Ta₂Li₁₆P₈O (R-3) | MACE-MPA-0 (machine-learned potential) | wavenumber of the lowest-lying optical phonon at the Brillouin zone centre (negative if imaginary) 72.46 cm-1
SrCaVO4 (I4mm) | r2SCAN+rVV10 | electronic density of states near the Fermi level (within about 0.2 eV) 0.268 states/eV per atom | spin polarization near the Fermi level 87.91 % | largest local magnetic moment (spin contribution) 0.933 μ_B
GeSi₃C₃Sn (P3m1), P = 3 GPa | r2SCAN+rVV10 | electronic density of states near the Fermi level (within about 0.2 eV) 0.193 states/eV per atom
TaGa (P4/mmm) | MACE-MPA-0 (machine-learned potential) | average volume per atom 16.7 Å³ per atom
HgCdTe₂ (Pmc2₁), +2.4% strain applied along the [100] axis | r²SCAN | calculated lowest direct band-gap energy E_dir 0.251 eV
LuNi4Sn (F-43m) | AM05 | electronic density of states near the Fermi level (within about 0.2 eV) 0.907 states/eV per atom
Al₄TeSe₂S (P3m1) | PET-OMAD-S+D3(BJ) (machine-learned potential) (remark: without LO-TO splitting) | highest phonon wavenumber at q = 0 (without LO–TO splitting) 458 cm-1
BAlPSb (Pmm2) | revPBE | electronic density of states near the Fermi level (within about 0.2 eV) 0.287 states/eV per atom | Fermi velocity averaged over the Fermi surface 5.092 10⁵ m/s
Zr₄GeSb₇ (Pm), biaxially strained by -1.6% in the (001) plane | r²SCAN | a-axis length 7.215 angstrom | b 3.923 angstrom | unit-cell parameter c 9.758 angstrom | crystallographic density Dx 7.756 g/cm^3 | mean NN distance 2.921 angstrom | minimum first-shell distance around Ge 2.774 angstrom
Mg2Cd2SeTe3 (Fmm2), +0.8% biaxial strain in the (001) plane | HSE06@PBE | calculated lowest direct band-gap energy E_dir 2.165 eV
hcp gold | vdW-DF-cx | wavenumber of the lowest-lying optical phonon at the Brillouin zone centre (negative if imaginary) 47.28 cm-1
ScNbO4 (P-4m2) | HSE06+D3(BJ) | calculated lowest direct band-gap energy E_dir 3.590 eV [experimental value: ScNbO4 (monoclinic wolframite-type, P2/c): band gap 4.8 eV (powder, UV-vis diffuse reflectance)]
Al6N5P (Cm), -2% biaxial strain in the (001) plane | HSE06@PBE | calculated bandgap energy 1.31 eV
Al₂CuAg (P4mm), same cell size and shape as AgCuIn₂ | rev-vdW-DF2 (remark: doubtful) | Fermi velocity averaged over the Fermi surface 9.211 10⁵ m/s
SnTiSr₂O₆ (C2/m) | PBEsol (remark: doubtful: it includes the strain energy of another functional's geometry) | heat of formation -2.77 eV per atom
Ni₃Fe₅ (Cmmm), biaxially strained by +1.2% in the (100) plane | LDA (remark: doubtful) | a-axis length 4.787 angstrom | b 14.13 angstrom | unit-cell parameter c 2.433 angstrom | crystallographic density Dx 9.188 g/cm^3 | mean NN distance 2.381 angstrom | minimum first-shell distance around Fe 2.368 angstrom
NiFeSe₂ (P-3m1) | MACE-MPA-0 (machine-learned potential) | heat of formation -0.16 eV per atom
WSSe, nanosheet, in-plane strain: -0.75%, biaxial | PBE | total energy per atom referenced to zero strain 1.813 meV atom⁻¹ | avg. in-plane σ2D (tension > 0) -1.235 N/m
Li3Au (Fm-3m) | PBEsol | calculated bandgap energy 0.00 eV
zinc selenide, biaxially strained by +3% in the (111) plane | PBE+D3(BJ) | total energy per atom referenced to zero strain 14.65 meV atom⁻¹ | average of the two in-plane principal stresses (tension taken as positive) 3.533 GPa
AlSc₂Y₃N₆ (Cm), biaxially strained by +0.8% in the (100) plane | PBEsol | average volume per atom 12.5 Å³ per atom
CdTe₂ (Pa-3) | MACE-MPA-0+D3(BJ) (machine-learned potential) | wavenumber of the lowest-lying optical phonon at the Brillouin zone centre (negative if imaginary) 20.99 cm-1
CuMg₃O₄ (Cm) | PBEsol | average distance from the Cu site to its 5 nearest neighbors 2.041 angstrom
TaZr₂HfSi₄ (Pmm2) | PBEsol | average volume per atom 17.0 Å³ per atom